* w-BN, ε<sub>biax</sub> = +1.5% in the (10-10) plane, all other strains zero: DFT (PBEsol) calculated band gap 4.93 eV [experiment: unstrained BN (phase not stated): band gap 5.9 eV (298 K)]
* BaLa2TiO6 (R32), at 8 GPa: PW91 volume 16.5 Å³ per atom
* Sb<sub>2</sub>Te<sub>3</sub>, 2D form, in-plane ε<sub>xx</sub> = ε<sub>yy</sub> = +1%: DFT (LDA) lowest optical phonon at the zone centre (negative if imaginary) 48.75 cm⁻¹
* Rb<sub>2</sub>PdC<sub>2</sub> (P-3m1): HSE06@PBE calculated band gap 2.51 eV [experiment: optical gap 2.77 eV (at the absorption edge's inflection point, at an unstated temperature, by diffuse reflectance, on a powder)]
* LuAgZnP<sub>2</sub> (P3m1), +2% [0001] uniaxial strain, lateral dimensions fixed: HSE06@PBE calculated band gap 1.11 eV
* NbW<sub>2</sub>MoSe<sub>8</sub> (P-6m2): PBE+D3(BJ) volume 20.1 Å³ per atom
* CoVO<sub>4</sub> (Cmmm), (010) in-plane biaxial strain of +1%: DFT (PBEsol) longest distance from V to its first shell of neighbours 1.895 Å, strain normal to the (010) plane -0.429 %
* SiGe7 (P-43m), -2% biaxial strain in the (110) plane: DFT (r2SCAN) energy relative to the unstrained cell 10.05 meV/atom, mean in-plane stress, positive in tension -3.771 GPa
* SrZnHf<sub>2</sub>O<sub>6</sub> (P4/mmm): DFT (r2SCAN) (remark: doubtful: it includes the strain energy of another functional's geometry) formation energy -2.98 eV per atom
* MoReSe4, sheet, -1.6% uniaxial strain in its plane, at right angles to a shortest lattice vector: DFT (PBEsol) work function 4.32 eV
* Mg<sub>2</sub>LaNi<sub>9</sub> (R-3m): LAK density of states within about 0.4 eV of the Fermi level 0.778 states/eV per atom
* HfTi<sub>3</sub>Se<sub>5</sub>O<sub>3</sub> (Pmm2), P = 6 GPa: DFT (r2SCAN) calculated band gap 0.00 eV
* Cu2InAlO4 (C2/m): DFT (PBEsol) mean electron effective mass 0.52 electron masses
* AlSb (P4/mmm): DFT (r2SCAN) volume 25.5 Å³ per atom [experiment: AlSb (F-43m): volume 28.86 Å³/atom (diffraction)]
* Sc<sub>2</sub>B<sub>2</sub>SbP<sub>3</sub> (Fmm2): PET-OMat-S (machine-learned potential) volume 18.7 Å³ per atom
* MoCoAl<sub>2</sub> (P4/mmm): DFT (PBEsol) formation energy -0.33 eV per atom